First-principles data

Compound	Symmetry	System	Functional	Remark	Result	expt.
cubic Eu3Fe5O12 (EuIG)	Ia-3d	-	HSEsol	-	volume 11.8 Å³/atom	volume = 12.20 Å³/atom (diffraction)
scheelite-type BaMoO4	I41/a	on the r2SCAN structure	DD-r2SCANH with spin-orbit coupling	-	calculated least direct gap 7.05 eV	optical gap = 4.3 eV (scheelite, powder, solid-state synthesis at 900 C, crystallite size 154 nm, UV-Vis absorption)
tetragonal BaC2	I4/mmm	-	optB88-vdW	-	lattice constant a 4.350 Å; lattice constant c 7.213 Å	a = 4.41, c = 7.07 Å (CaC2 type)
K2Hg3Sn2S8	Aea2	-	r2SCAN meta-GGA	-	volume 28.3 Å³/atom	volume = 27.20 Å³/atom (293 K, diffraction)
α-elemental tin	-	-	AM05	-	TO phonon at Γ 179 cm⁻¹; LO phonon at Γ 179 cm⁻¹	zone-centre TO phonon = 6 THz, or 200 cm⁻¹ (α (diamond type)), zone-centre LO phonon = 6 THz (α, 90 K, inelastic neutron scattering)
inverse spinel cupric ferrite	Imma	-	HSEsol	-	lattice constant a 5.756 Å; lattice constant b 5.711 Å; lattice constant c 8.737 Å	-
orthorhombic BaZnF4 (barium zinc fluoride)	Cmc21	-	r2SCAN+D3	-	bulk modulus 62 GPa	-
fluorite cadmium difluoride	-	-	SCAN	-	longitudinal speed of sound 5.02 km/s; transverse speed of sound 2.37 km/s; Debye temperature 332 K	longitudinal speed of sound = 4.838 km/s (fluorite, 295 K, Hill average of single-crystal constants, ultrasonic pulse), transverse speed of sound = 2.26 km/s (fluorite, 295 K, Hill average of single-crystal constants, ultrasonic pulse), Debye temperature = 337 K (fluorite, from elastic constants)
cubic UO2 (uranous oxide)	Fm-3m	-	GGA-PBEsol	-	isotropic shear modulus 97.3 GPa; isotropic Young's modulus 255 GPa; isotropic Poisson's ratio 0.308; elastic constant C11 398 GPa; elastic constant C12 133 GPa; elastic constant C13 133 GPa	shear modulus = 87 GPa (cubic, polycrystal, 293 K), Young's modulus = 192.9 GPa (ceramic, 298 K, density 10.37 g/cm3), Poisson's ratio = 0.316 (single crystal, 298 K, Voigt-Reuss-Hill average of ultrasonic single-crystal constants), C11 = 396 GPa (cubic, single crystal, 298 K), C12 = 119 GPa (uraninite, 298 K)
defect chalcopyrite mercury gallium sulfide	-	geometry: r2SCAN	G0W0@HSE06	-	calculated band gap 3.21 eV	band gap = 2.84 eV (single crystal, photoelectric measurements)
Tm2ZnS4	Pnma	-	BLYP	4f levels left out	calculated least direct gap 2.46 eV	band gap = 3.6 eV (olivine type)
rock-salt RbCl	Fm-3m	-	AM05	-	isotropic shear modulus 7.65 GPa; isotropic Young's modulus 19.3 GPa; isotropic Poisson's ratio 0.264; elastic constant C11 30.5 GPa; elastic constant C12 5.3 GPa; elastic constant C13 5.3 GPa	shear modulus = 7.5 GPa (cubic, 293 K, polycrystalline average calculated from single-crystal elastic data), Young's modulus = 19.73 GPa (NaCl structure, polycrystal, 298 K, Voigt-Reuss-Hill average of single-crystal constants, from single-crystal elastic constants), Poisson's ratio = 0.295 (rock salt, 298 K, Hill average of single-crystal elastic constants, ultrasonic pulse), C11 = 36.5 GPa (rock-salt), C12 = 6.15 GPa (NaCl structure, single crystal, 298 K, adiabatic, ultrasonic)